Simulation summary

Task: estimate the PBE result for ordered Ta0.4Nb0.6C (P-6m2, No. 187).
Answer: D(E) averaged from about 0.2 eV below to about 0.2 eV above E_F 0.779 states/eV per atom

Task: estimate the PBEsol result for A15 Cr3Ir (uniaxial ε_[110] = +1.6%, ε_⊥ = 0).
Answer: D(E) averaged from about 0.2 eV below to about 0.2 eV above E_F 1.517 states/eV per atom, E_strained − E_unstrained 4.115 meV per atom and uniaxial tensile stress (negative in compression) 6.833 GPa

Task: estimate the rev-vdW-DF2 result for ordered Ge0.25Si0.75C (Pmm2, No. 25) (-2% isotropic strain within the (001) plane).
Answer: D(E) averaged from about 0.2 eV below to about 0.2 eV above E_F 0.188 states/eV per atom, E_strained − E_unstrained 11.11 meV per atom and mean biaxial stress (tension positive) -7.979 GPa

Q: What does PBE give for MnFeNi6 (P4/mmm, No. 123) (-0.5% isotropic strain within the (001) plane)?
A: The D(E) averaged from about 0.2 eV below to about 0.2 eV above E_F is 0.720 states/eV per atom, the spin polarization P close to the Fermi level is -35.08 %, the largest atomic spin magnetic moment is 3.167 Bohr magnetons, the E_strained − E_unstrained is 0.471 meV per atom and the mean biaxial stress (tension positive) is -1.311 GPa.

Task: estimate the SCAN result for an isolated sheet of ordered WTe0.75S1.25.
Answer: D(E) averaged from about 0.2 eV below to about 0.2 eV above E_F 0.202 states/eV per atom

Task: estimate the WC result for HfScW2Mo2 (Imm2).
Answer: D(E) averaged from about 0.2 eV below to about 0.2 eV above E_F 0.717 states/eV per atom

Task: estimate the WC result for FePdNi2 (R3m, No. 160) (-3% axial strain in the [0001] direction).
Answer: D(E) averaged from about 0.2 eV below to about 0.2 eV above E_F 1.266 states/eV per atom, mean magnitude of the group velocity on the Fermi surface 2.461 10⁵ m/s, spin polarization P close to the Fermi level -72.55 % and largest atomic spin magnetic moment 2.839 Bohr magnetons

Q: What does AM05 give for CsCl-type InRh?
A: The D(E) averaged from about 0.2 eV below to about 0.2 eV above E_F is 0.561 states/eV per atom and the mean magnitude of the group velocity on the Fermi surface is 4.055 10⁵ m/s.

Q: What does LDA give for Pb2CuZnO4 (P4/mmm)?
A: The D(E) averaged from about 0.2 eV below to about 0.2 eV above E_F is 0.110 states/eV per atom.

Task: estimate the PBEsol result for AgInTe2 (silver indium telluride) (R3m, No. 160) (-0.8% isotropic strain within the (11-20) plane).
Answer: D(E) averaged from about 0.2 eV below to about 0.2 eV above E_F 0.470 states/eV per atom, mean magnitude of the group velocity on the Fermi surface 6.164 10⁵ m/s, E_strained − E_unstrained 0.374 meV per atom and mean biaxial stress (tension positive) -0.353 GPa

Q: What does LDA give for RuIr5 (C2/m, No. 12)?
A: The D(E) averaged from about 0.2 eV below to about 0.2 eV above E_F is 0.840 states/eV per atom.

Experiment gives Ti (P63/mmc) a plasma energy of 2.52 eV (Drude fit by eye to infrared optical constants).
Q: What does PBEsol give for body-centered cubic titanium?
A: The D(E) averaged from about 0.2 eV below to about 0.2 eV above E_F is 2.153 states/eV per atom, the mean magnitude of the group velocity on the Fermi surface is 3.092 10⁵ m/s, the unscreened plasma energy averaged over polarisation directions is 6.168 eV, the product of resistivity and electron mean free path, averaged over directions is 4.590 10⁻¹⁶ Ω m² and the energy relative to hcp is 102.5 meV per atom.